{"compound": "tetragonal BaTa₂O₆", "space_group": "P4/mmm", "method": "r2SCAN", "net magnetic moment μ [μB per atom]": 0.00}
{"compound": "WSCl4", "space_group": "P-1", "method": "r2SCAN+rVV10", "V/N [Å^3/atom]": 25.6, "expt.": "volume = 26.27 Å³/atom (diffraction)"}
{"compound": "hexagonal Mg₃PtAu₂In₃", "space_group": "P6̄2m", "method": "PBE", "net magnetic moment μ [μB per atom]": 0.00}
{"compound": "tetragonal CaPd₂Be₂", "space_group": "I4/mmm", "method": "r2SCAN", "heat of formation [eV/atom]": -0.44}
{"compound": "nordenskiöldine (CaSn(BO₃)₂)", "method": "r2SCAN, of the electrons alone, at long wavelengths", "birefringence Δn": 0.120, "refr. index": 1.760, "expt.": "size of the birefringence = 0.118 (nordenskioldine), refractive index = 1.66 (nordenskiöldine, dolomite type, at 589 nm, along c, natural mineral)"}
{"compound": "orthorhombic LaAl", "space_group": "Cmcm", "method": "r2SCAN+rVV10", "net magnetic moment μ [μB per atom]": 0.00}
{"compound": "cubic K₂PdCl₆", "space_group": "Fm3̄m", "method": "HSE06", "calculated lowest direct bandgap [eV]": 2.47, "mass density [g/cm^3]": 2.73, "energy above the convex hull of competing phases [meV/atom]": -38}
{"compound": "trigonal Mg₆Ta₂SiC", "space_group": "P3m1", "method": "r2SCAN, from the optical spectrum", "ħω_p (Drude) [eV]": 3.78}
{"compound": "cubic Ba₂LaAsO₆", "space_group": "Fm3̄m", "method": "r2SCAN", "heat of formation [eV/atom]": -2.76}
{"compound": "LiMgHgGa", "space_group": "F-43m", "method": "r2SCAN", "V/N [Å^3/atom]": 18.3}
{"compound": "Lu2InH2", "space_group": "I4/mmm", "method": "r2SCAN", "room-temperature resistivity [uOhm cm]": 20.5}
{"compound": "tetragonal BeGa₂O₄", "space_group": "I4̄2d", "method": "r2SCAN", "V/N [Å^3/atom]": 10.0}
{"compound": "TlSnF5", "space_group": "P4/m", "method": "r2SCAN+rVV10", "mass density [g/cm^3]": 5.58, "energy above the convex hull of competing phases [meV/atom]": 18, "cohesive energy E_c [eV/atom]": 4.01}
{"compound": "LuCuZnS3", "space_group": "R3m", "method": "r2SCAN", "net magnetic moment μ [μB per atom]": 0.00}
{"compound": "tetragonal Li₆NCl₃", "space_group": "I4/m", "method": "HSE06", "calculated E_gap [eV]": 3.77}
{"compound": "cubic Cs₂PtI₆", "space_group": "Fm3̄m", "method": "a fit to the RPA's screening (on r2SCAN's bands)", "inverse screening length [Å⁻¹]": 1.14}
{"compound": "Cs3CdI4Cl", "space_group": "I4/mcm", "method": "r2SCAN+rVV10", "calculated E_gap [eV]": 3.67}
{"compound": "cubic Pd₂BeAl", "space_group": "Fm3̄m", "method": "PBEsol", "heat of formation [eV/atom]": -0.73}
{"compound": "monoclinic ScOF", "space_group": "P21/c", "method": "r2SCAN, on the structure from HSE06", "r2SCAN electronic dielectric constant ε_∞": 3.50}
{"compound": "hexagonal SrMgPd", "space_group": "P6̄2m", "method": "r2SCAN", "heat of formation [eV/atom]": -0.52}
{"compound": "tetragonal KCaBi", "space_group": "P4/nmm", "method": "r2SCAN+rVV10", "heat of formation [eV/atom]": -0.86}
{"compound": "orthorhombic CsBr₂Cl", "space_group": "Pmc2₁", "system": "gap: HSE06, wavelength: 589, thickness: 500", "method": "r2SCAN with spin-orbit coupling, by independent particles and with the shift to HSE06's gap, at long wavelengths", "independent-particle refractive index with SOC in the long-wavelength limit": 2.04, "independent-particle birefringence in the long-wavelength limit including SOC": 0.711}
{"compound": "1T-IrTe₂", "method": "r2SCAN", "ħω_p (r²SCAN) [eV]": 4.76, "electrical resistivity of a square nanowire 8 nm wide at 300 K (r2SCAN) [uOhm cm]": 53.1, "r2SCAN electron-phonon resistivity at 77 K in the Ziman approximation [uOhm cm]": 9.22, "temperature coefficient of the phonon-limited resistivity at 300 K in r2SCAN [% per K]": 0.346, "Drude momentum relaxation time at T = 300 K calculated with r²SCAN [fs]": 4.8, "electrical resistivity anisotropy ratio (max/min)": 2.08, "expt.": "plasma energy = 4.84 eV (roughly, in the basal plane, at 300 K, by optical reflectance, on a single crystal)"}
{"compound": "cubic TlMgCl₃", "space_group": "Pm3̄m", "method": "r2SCAN+rVV10", "V/N [Å^3/atom]": 24.1}